Simulation summary

## In5Gd2 [#65]
DFT-r2SCAN results
volumetric mass density: 8.37 g/cc
decomposition energy (negative if stable): 10 meV per atom
cohesion energy: 3.40 eV per atom
total DOS at the Fermi energy: 0.40 per eV per atom

## Pd12HfLa3 [#229]
DFT-r2SCAN results
total magnetic moment per atom: 0.0 μ_B/atom

## Al2CuAgS4 [#121]
AMSET without the carriers' screening of phonons (r2SCAN's bands fitted to HSE06's, with spin-orbit coupling) results
Fröhlich scattering fraction for holes in the impurity-free crystal at 600 K: 97 %
AMSET p-type PF_best/PF_worst at 600 K and the optimal doping for the best axis: 2.0
maximum p-type power factor along the best axis at 600 K from AMSET: 11.0 μW/(cm K²)
electrical conductivity σ computed with AMSET for 10¹⁹ cm⁻³ hole doping at 600 K: 8 S/cm
μh (p = 10¹⁹ cm⁻³, 600 K, AMSET): 5 cm2/V·s

## Fe4GdB [#191]
DFT-r2SCAN results
bulk modulus: 146 GPa

## cubic BiRb3(111) slab
r2SCAN+rVV10 results
ionization potential: 2.0 eV

## AgSmO2 [#166]
DFT-r2SCAN results
volumetric mass density: 6.78 g/cc
decomposition energy (negative if stable): 12 meV per atom

## PrBO3 [#62]
DFT-r2SCAN results
lowest Grüneisen coefficient of Brillouin-zone-centre vibrations with frequencies exceeding 50 cm⁻¹: -0.24
Grüneisen parameter γ of the highest Γ-point mode: 0.37
pressure coefficient of the highest zone-center phonon frequency: 4.45 cm⁻¹ per GPa
maximum phonon frequency ω_max at the Gamma point (no NAC): 1393 1/cm
pressure coefficient of the highest-frequency Raman-active mode: 4.45 cm⁻¹ per GPa
bulk modulus under hydrostatic pressure: 116 GPa

## AgRh2La6 [#162]
linear response in r2SCAN results
λe-ph: 1.119

## Zr5Sb3O [#193]
DFT-PBEsol results
volumetric mass density: 8.11 g/cc
decomposition energy (negative if stable): 56 meV per atom
total DOS at the Fermi energy: 0.43 per eV per atom

## BiS2 [#12]
DFT-HSE06 results
calculated Eg: 1.7 eV
measured: band gap 1.1 eV (monoclinic high-pressure phase, powder, UV-Vis-NIR spectroscopy)

## MgNiF6 [Fm-3m]
DFT-r2SCAN results
enthalpy of formation: -2.5 eV per atom

## anti-Th3P4-type Nd4Sb3(100) slab
r2SCAN+rVV10 results
specific surface energy: 1.1 J/m^2

## AgAl3As2Se2 [P-4m2]
DFT-HSE06 results
calculated Eg: 2.1 eV

## InZnON [#29]
DFT-HSE06 results
lattice contribution to the thermal conductivity at 300 K, maximum over all directions (Boltzmann transport, HSE06): 29.81 W/mK

## CuCoMnGe2 [#156]
DFT-r2SCAN results
total magnetic moment per atom: 0.0 μ_B/atom

## Ir2LaGe2 [#129]
DFT-r2SCAN results
bulk resistivity at room temperature: 50 μΩ·cm

## Li2TiGeO5 [P4/nmm]
DFT-r2SCAN results
volumetric mass density: 3.68 g/cc
decomposition energy (negative if stable): 1 meV per atom
cohesion energy: 5.41 eV per atom

## GaZn2AgSe4 [#8]
DFT-HSE06 results
calculated minimum direct band gap: 0.95 eV

## Y8C3OS4 [#166]
isotropic Eliashberg theory in r2SCAN results
r2SCAN-based isotropic Migdal–Eliashberg critical temperature corrected for spin-orbit interaction where applicable: 0.0 K

## Pt2SnBi [P-6m2]
DFT-r2SCAN results
enthalpy of formation: -0.4 eV per atom

## Rh4Mn [#87]
DFT-r2SCAN results
bulk modulus: 230 GPa

## MoCdN2 [#194]
DFT-r2SCAN results
rigidity modulus: 88 GPa
Young's modulus E: 233 GPa

## SnTaTi2 [#225]
DFT-r2SCAN results
bulk modulus: 133 GPa

## ZnCu2SiTe3S [#1]
DFT-r2SCAN results
V/N: 24 Å³/atom